[N12] ThSe2Cl2 (space group C2/m, No. 12) (remark: doubtful: it includes the strain energy of another functional's geometry): E_f = -1.60 eV/atom
[SCAN+rVV10] LaAuAs (space group I41md): E_f = -1.22 eV/atom
[SCAN] BaAgAl2Si (space group Imm2, No. 44) (remark: doubtful: it includes the strain energy of another functional's geometry): E_f = -0.32 eV/atom
[SOGGA] Heusler FeCo2Ga: E_f = -0.27 eV/atom; vs experimental value: formation enthalpy -103 kJ/mol (give or take 0.027, at 298 K, by direct synthesis calorimetry)